When trigonal S2SeSn3 in #164 (+1% uniaxial strain along [11-20], other dimensions held) is calculated with DFT-r2SCAN, the E_strained − E_unstrained is 0.736 meV atom⁻¹ and the σ_uniaxial (tensile > 0) is 0.961 GPa.
We ran DFT (LDA) on monoclinic Pt-Cu compound PtCu2 in #12 (+1% biaxial strain in the (001) plane) and found that its average volume per atom is 12.4 Å³/atom.
When a sheet of Zr4S5Se3 is calculated with RPBE, the theoretical direct gap E_g,dir is 0.645 eV.
When alpha-trizinc divanadate (+1.6% biaxial strain in the (100) plane) is calculated with DFT-r2SCAN, the lattice parameter a is 5.969 angstrom, the lattice parameter b is 11.75 angstrom, the c-axis lattice parameter is 8.390 angstrom, the D_calc is 4.809 g/cm^3, the mean nearest-neighbour (NN) spacing is 1.801 angstrom and the distance from oxygen to the closest atom in its first coordination shell is 1.704 angstrom. Experiment gives Zn3V2O8 (Cmce) a = 6.088, b = 11.489, c = 8.28 Å (single crystal, single-crystal X-ray diffraction, on the paper's own axes). Experiment gives unstrained Zn3V2O8 (Cmce) a density of 5000 kg/m³.